Calculated properties

ZnAsS (space group Pnma), (010) surface, 3.7 Å film; DFT (PBEsol); CBM depth below vacuum: 3.94 eV
orthorhombic YbH₂, (110) surface plane, 5.9 Å thick film; r2SCAN meta-GGA (remark: 4f levels left out); CBM depth below vacuum: 1.48 eV
matlockite-type BiOI, sheet, 2-layer slab; HSEsol; CBM depth below vacuum: 4.77 eV
wolframite-type ScTaO₄, (001) surface plane, 7.7 Å thick film; DFT (PBE); CBM depth below vacuum: 3.49 eV
NbVO5 (space group Cm), (010) surface, 3.7 Å film; HSE06 hybrid DFT; CBM depth below vacuum: 4.10 eV
tetragonal Bi2 O2 Se1 (space group No. 139), (101) surface plane, 11.2 Å thick film; HSE06@PBE; CBM depth below vacuum: 3.08 eV
MgZn2O3 (space group Imm2), (010) surface, 4.8 Å film; HSE06@PBE; CBM depth below vacuum: 3.71 eV
zinc-blende AlP (space group No. 216), (110) surface plane, 17.4 Å thick film; HSE06 hybrid DFT; CBM depth below vacuum: 4.28 eV
monoclinic Mo1 S1 Te1 (space group No. 8), sheet, 2-layer slab; r2SCAN+rVV10; CBM depth below vacuum: 4.09 eV
zinc-blende ZnS (space group F-43m), (110) surface, 5.7 Å film; DFT (PBE); CBM depth below vacuum: 3.56 eV; vs experiment: electron affinity 3.8 eV ((110) face, photoemission ionisation energy minus band gap)
α-HfNBr, sheet, 3-layer slab; rVV10; CBM depth below vacuum: 4.00 eV
ordered AlTe₀.₅Se₀.₅, sheet; DFT-LDA (remark: doubtful); CBM depth below vacuum: 3.95 eV
In5As3Sb2 (space group Imm2), (100) surface, 6.8 Å film; DFT (PBE); CBM depth below vacuum: 4.30 eV
corundum-type Ga₂O₃, (0001) surface plane, 9.0 Å thick film; HSE06@PBE; CBM depth below vacuum: 3.61 eV; vs experiment: Ga2O3 (C2/m): electron affinity 4 eV (approximate)
orthorhombic tridymite (SiO₂) (space group No. 20), (110) surface plane, 13.0 Å thick film; DFT (PBEsol); CBM depth below vacuum: 4.87 eV; vs experiment: SiO2 (amorphous): electron affinity 0.9 eV (300 K, approximate)
Al2 Ga1 P3, (010) film, film thickness ~12 Å, {110}-oriented with respect to the parent cubic axes, Sb in place of the outermost P; LAK; CBM depth below vacuum: 3.78 eV